Computed values

| Formula | Space group | System | Theory | Remark | Result | measured |
|---|---|---|---|---|---|---|
| Ni$_2$EuLaO$_6$ | P4/mmm, no. 123 | - | MACE-MPA-0 (machine-learned potential) | without LO-TO splitting | ω$_{max}$(Γ) 549 cm-1 | - |
| Hg$_3$PbSeTe$_3$ | Pmm2, no. 25 | - | GGA-PBEsol | - | effective mass of electrons 0.18 mₑ | - |
| C$_{10}$H$_4$F$_2$O$_2$S | Pnma, no. 62 | P = 1.5 GPa | r2SCAN+D3(BJ) | - | m$_h$* (harmonic average over directions) 5.988 mₑ | - |
| HfGeO4 | Cmmm | -1.2% biaxial strain in the (100) plane | HSE06 hybrid DFT | - | average volume per atom 11 Å^3/atom | unstrained HfGeO4 (I41/a): volume 10.34 Å³/atom (diffraction) |
| La$_4$CSeS | Imma, no. 74 | - | GGA-PBEsol | - | E$_{form}$ -1.2 eV/atom | - |
| Al$_6$Zn$_6$ErY$_2$ | Fmmm, no. 69 | - | PET-OMat-S (machine-learned potential) | - | average volume per atom 18 Å^3/atom | - |
| ZnSiPBi | Cc | - | HSE06 hybrid DFT | - | theoretical minimum direct band gap 1.094 eV; m$_h$* (harmonic average over directions) 0.157 mₑ | - |
| GaInAg$_2$Au$_8$ | P2/m, no. 10 | - | SOGGA11 | doubtful: it includes the strain energy of another functional's geometry | total energy with respect to the C2/m-ordered phase -1.216 meV per atom | - |